| Formula | Symmetry | Case | experiment | Functional | Mean atomic volume [A^3/atom] |
|---|---|---|---|---|---|
| Ba3MgO4 | Amm2, No. 38 | - | - | r2SCAN | 19.8 |
| NaSrAsS4 | Ama2, No. 40 | - | - | r2SCAN+rVV10 | 24.5 |
| Hf2CN | R-3m, No. 166 | - | - | r2SCAN | 12.1 |
| ordered Ta0.5Nb0.5O2 | C2/m, No. 12 | - | - | r2SCAN | 13.6 |
| Mg7Hf(BO3)6 | R-3, No. 148 | - | - | r2SCAN | 10.0 |
| Ta2Si | I4/mcm | no spin | - | r2SCAN | 16.0 |
| NdTh5 | P4/mmm, No. 123 | - | - | r2SCAN | 32.5 |
| CsErSe2 | R-3m, No. 166 | - | - | r2SCAN+rVV10 | 31.2 |
| Gd4Te7 | P-4m2 | - | - | r2SCAN | 31.1 |
| Ba2ZnGeSi2 | Fmmm, No. 69 | - | - | r2SCAN | 26.3 |
| tetragonal lithium manganese(III) oxide | - | - | volume 9.22 Å³/atom (diffraction) | r2SCAN | 9.2 |
| trinickel boride | Pnma, No. 62 | - | volume 9.48 Å³/atom (293 K, diffraction) | r2SCAN | 9.1 |
| tripotassium hydrogen diselenate | C2/c, No. 15 | - | volume 15.53 Å³/atom (diffraction) | r2SCAN | 15.4 |
| Nb21S8 | I4/m | - | - | r2SCAN | 16.5 |
| Fe8Ir | I4/mmm | - | - | r2SCAN | 12.2 |
| LiCdAs | P4/nmm, No. 129 | - | - | r2SCAN | 20.9 |
| Cs3Mg2F7 | I4/mmm, No. 139 | - | - | r2SCAN | 16.9 |
| Cs3Mg2Cl7 | I4/mmm, No. 139 | - | volume 27.95 Å³/atom (diffraction) | r2SCAN | 29.3 |
| Sc5AsSe4 | Immm, No. 71 | - | - | r2SCAN | 20.4 |
| TiPd | P4/nmm, No. 129 | no spin | TiPd (Pm-3m): volume 16.08 Å³/atom (diffraction) | r2SCAN | 15.7 |
| LaCo2GeN | Cmcm, No. 63 | - | - | r2SCAN | 14.8 |
| Na2GeS3 | P21/c, No. 14 | - | - | r2SCAN+rVV10 | 22.8 |
| Ca3Y4O9 | R32 | - | - | r2SCAN+rVV10 | 15.0 |
| molybdenum sulfide selenide | P-3m1, No. 164 | - | - | r2SCAN+rVV10 | 19.5 |
| MgHgF4 | C2/c | - | - | r2SCAN+rVV10 | 12.6 |
| barium bromate | C2/c, No. 15 | - | volume 17.99 Å³/atom (diffraction) | r2SCAN+rVV10 | 17.2 |
| CoNbO4 | C2/m, No. 12 | - | volume 11.76 Å³/atom (diffraction) | BEEF-vdW | 12.2 |
| NdVGe3 | P63/mmc, No. 194 | - | - | r2SCAN | 19.2 |
| Ga2Se5 | C2, No. 5 | - | - | vdW-DF3-opt2 | 24.6 |
| ordered In0.75Al0.25P | I-42m, No. 121 | - | - | r2SCAN | 24.3 |
| Fe4Pt | I4/mmm | - | - | r2SCAN | 12.7 |
| Li2SrCl4 | I-42d, No. 122 | - | - | r2SCAN | 23.3 |